When Cs3ScCl6 (space group Fm-3m) is calculated with PBEsol (remark: doubtful), the conduction-band effective mass is 1.90 m_e.
We ran CHGNet 0.3.0 (machine-learned potential) on magnesiochromite (MgCr2O4) (remark: not the ground state) and found that its compression modulus is 125 GPa. In the lab, it shows a bulk modulus of 189.6 GPa (with its pressure derivative fixed at 4, by X-ray diffraction, on a single crystal).
When tetragonal AuGaSn intermetallic (space group No. 107) is calculated with PBEsol, the calculated band-gap energy is 0.00 eV.
We ran PBE on wurtzite AlSb (space group No. 186) and found that its Hill-averaged shear modulus G_H is 28.17 GPa, its VRH-averaged elastic modulus E is 71.03 GPa and its energy relative to zinc blende is 7.93 meV/atom. Measurements on AlSb (F-43m) find a shear modulus of 33 GPa (polycrystal, 298 K) and a Young's modulus of 83 GPa (polycrystal, 298 K).